First-principles data

Crystal  Symmetry  Case  Functional  Remark  Result  experimental value
AgSiZn5  P4/mmm  -  MS-PBEl  -  N(E) within ~0.2 eV of E_F 0.230 states/eV per atom  -
CrIrTe  Cmcm  +1.2% shear, axes [010] and [001]  rVV10  without LO-TO splitting  highest optical phonon frequency at Γ 323 cm-1  -
HgO6Ti2Zn  R3  +1.2% [0001] uniaxial strain  HSE06 hybrid DFT  -  calculated energy gap 3.9 eV  -
Al5CoW  P4/mmm  -  HISS  -  calculated energy gap 0.0 eV  -
F  P63/m  -  evGW@r²SCAN  -  calculated energy gap 14.2 eV  -
CInSc2  R-3m  -  DFT (PBEsol)  -  enthalpy of formation -0.6 eV atom⁻¹  -
Al2O8PbSi2  P-3  -  r2SCAN meta-GGA  -  min. optical phonon freq. at Γ (imag. as negative) 63.63 cm-1  -
CaZrIr2  P4/mmm  -  optB88-vdW  -  volume 19 Å³ per atom  -
C5Nb2Si2Ta  P3m1  -  r2SCAN meta-GGA  without LO-TO splitting  highest optical phonon frequency at Γ 807 cm-1  -
GeIn2N4Zn  I-42m  -  r2SCAN meta-GGA  -  ρ 6.549 g/cc; mean nearest-neighbor separation 1.972 angstrom; cell length a 4.779 angstrom; unit-cell edge length c 9.406 angstrom; ⟨d_NN⟩ (In site, 4-fold coordination) 2.143 angstrom  -
SSe2Sn4Te  R3m  lattice parameters set to Ge4SSe2Te values  optB88-vdW  -  N(E) within ~0.2 eV of E_F 0.145 states/eV per atom  -
Al2As2BiIn  P3m1  -  PBEsol+D3(BJ)  -  min. optical phonon freq. at Γ (imag. as negative) 30.59 cm-1  -
ZrNiSn  P63mc  -  r2SCAN meta-GGA  -  calculated energy gap 0.0 eV  ZrNiSn (half-Heusler, F-43m): band gap = 0.45 eV (single crystal, optical reflectivity with Kramers-Kronig analysis)
VW  Fd-3m  -  DFT-LDA  -  min. optical phonon freq. at Γ (imag. as negative) 194.9 cm-1  -
CuMoTi  P4/nmm  -  PET-MAD-S 1.6 (machine-learned potential)  -  c44 76.21 GPa; ν_VRH 0.292; speed of sound (longitudinal, polycrystalline) 5.633 km/s; speed of sound (shear waves, polycrystal) 3.055 km/s; Debye temperature from elastic constants 416.0 K  -
F5GaK2  P4/mmm  -  r2SCAN meta-GGA  -  volume 17 Å³ per atom  -
MnFeNiGa  F-43m  -  MACE-MPA-0 (machine-learned potential)  -  min. optical phonon freq. at Γ (imag. as negative) 206.3 cm-1  -
orthorhombic molybdenum monoboride  -  +0.5% biaxial strain parallel to (010)  PET-OMat-S (machine-learned potential)  without LO-TO splitting  highest optical phonon frequency at Γ 628 cm-1  -
S5SeZn6  C2/m  -  PET-MAD-S 1.6 (machine-learned potential)  -  volume 17 Å³ per atom  -
BiTe  Fm-3m  on the lattice of InTe  r2SCAN meta-GGA  -  N(E) within ~0.2 eV of E_F 0.660 states/eV per atom; ⟨v_F⟩ 13.54 10⁵ m/s  -
Ag2Se3Mo3O16  C2  -  SevenNet-l3i5 (machine-learned potential)  -  min. optical phonon freq. at Γ (imag. as negative) -34.59 cm-1  -
In6NP5  C222  -  vdW-DF2  -  calculated energy gap 0.0 eV  -
As4Co2LaMn2Y  C222  lattice parameters set to LaYMn2Co2P4 values  OFR2  -  calculated energy gap 0.0 eV  -
Bi3La3Lu2Sb3Y  Cm  -  HSE06 hybrid DFT  -  calculated energy gap 0.0 eV  -